DFT results

SnGa₂MgN₄ (space group Pmm2, No. 25) by HSE06 → calculated direct gap E_g,dir 1.719 eV
LiRbSe (space group P4/nmm, No. 129) by PBEsol → maximum zone-centre vibrational frequency of the computational cell 356.6 cm-1
SnBaO₃ (space group R3̄, No. 148) by PBEsol → volume per atom 16.0 Å3/atom [experiment: SnBaO3 (Pm-3m): volume = 13.87 Å³/atom (diffraction)]
Al₃InP₂Sb₂ (space group Cm, No. 8), on the lattice of GaAl3P2Sb2 by HSE06 → calculated direct gap E_g,dir 1.709 eV
HgBeGe₂As₄ (space group I4̄2m, No. 121) by HSE06 → volume per atom 22.3 Å3/atom
CrV (space group Pm3̄m, No. 221) by HSE06 (remark: doubtful: it includes the strain energy of another functional's geometry) → heat of formation 0.43 eV atom⁻¹
Nb₂S (space group P4/nmm, No. 129), +1% uniaxial strain along [110] by r2SCAN+D3(BJ) → mean strain normal to the load axis -0.272 %
NbCu (space group Cmcm), on the lattice of NbIr by HSE06 → average DOS within approximately ±0.2 eV of the Fermi level 0.679 states/eV per atom, average electron speed at the Fermi level 3.476 10⁵ m/s
Ga2GeTe (space group I-42d) by LDA → calculated direct gap E_g,dir 0.338 eV
SnIn₂MgAs₄ (space group I4̄2m, No. 121), +1% biaxial strain in the (001) plane by PBEsol → volume per atom 28.1 Å3/atom
SnTi2S6 (space group C2/m), on the lattice of SnTi2Se6 by r2SCAN+rVV10 → mean nearest-neighbour distance 2.438 Å, mean bond length between the S site and its 3 nearest neighbours 2.521 Å
NbTa₂Sb (space group Ama2, No. 40) by PBEsol → bulk modulus B 197 GPa
Li₄Cl₃Br (space group Pm3̄m, No. 221), +1.2% biaxial strain in the (001) plane by PET-OMat-S (machine-learned potential) → volume per atom 18.3 Å3/atom
Sc2RuIn (space group P4/mmm) by LDA+SOC → average DOS within approximately ±0.2 eV of the Fermi level 0.373 states/eV per atom
Mo₂NbTa₃ (space group P4/mmm, No. 123) by r²SCAN → calculated density 13.39 g/cm^3, mean nearest-neighbour distance 2.788 Å, a-axis lattice constant 3.229 Å, lattice parameter c 9.839 Å, mean bond length between the Nb site and its 8 nearest neighbours 2.869 Å
Ga₃PdLa (space group I4mm, No. 107) by AM05 → calculated E_g 0.00 eV
AlLiSe₂ (space group I4̄2d, No. 122), on the lattice of LiAlS2 by HSE06 → calculated E_g 3.47 eV [experiment: unstrained AlLiSe2 (Pna21): band gap = 3.6 eV (powder, optical band gap)]
KTe (space group Pbam, No. 55) by PBEsol → volume per atom 34.2 Å3/atom [experiment: KTe (P63/mmc): volume = 42.70 Å³/atom (diffraction)]
AlIn₄P₅ (space group R3m, No. 160) by r²SCAN → effective mass of electrons 0.10 m0
RhMnCaP₂ (space group I4̄m2, No. 119), +0.5% uniaxial strain along [100] by MACE-MPA-0 (machine-learned potential) (remark: without LO-TO splitting) → top zone-centre optical mode 320 cm-1
GaIn₅P₄Sb₂ (space group C222, No. 21), +1% uniaxial strain along [010] by PBEsol → strain-induced change in total energy 0.433 meV/atom, uniaxial tensile stress (negative in compression) 0.519 GPa
Zn₂MgO₃ (space group I4̄m2, No. 119), at 15 GPa by PET-OMat-S (machine-learned potential) → volume per atom 11.2 Å3/atom
CaGeO3 perovskite (space group Pnma), -0.75% biaxial strain in the (100) plane by rigid-ion Morse (force field) → volume per atom 10.4 Å3/atom [experiment: unstrained CaGeO3 (Pnma): volume = 10.32 Å³/atom (diffraction)]
AgAuCl₆ (space group R3̄, No. 148) by PBEsol → lowest zone-center optical phonon frequency (negative if imaginary) 57.67 cm-1
rhombohedral BiAlO3 (space group R3c), +2.4% biaxial strain in the (11-20) plane by PBEsol → strain-induced change in total energy 10.03 meV/atom, average in-plane stress (tensile positive) 5.808 GPa
Ti3Mn2Fe (space group P4/mmm) by PBEsol → volume per atom 12.6 Å3/atom
AgCo₂Zr₂ (space group Immm, No. 71), on the lattice of Zr2Co2Cu by r²SCAN → average DOS within approximately ±0.2 eV of the Fermi level 0.792 states/eV per atom
Zr3Pt6Fe2Co (space group C2/m) by PBEsol → net magnetic moment μ 0.38 μB/atom
Mg2Cd3S5 (space group Imm2) by r²SCAN → static ε_r 7.8
Sr₂CAs₂ClBr (space group Cm, No. 8), -1.5% uniaxial strain along [010] by r²SCAN → strain-induced change in total energy 0.407 meV/atom, uniaxial tensile stress (negative in compression) -0.290 GPa
PdNb₃ (space group Pm3̄n, No. 223) by BEEF-vdW (remark: without LO-TO splitting) → top zone-centre optical mode 238 cm-1
CuCaSi₃ (space group I4mm, No. 107) by r2SCAN+SOC → calculated E_g 0.00 eV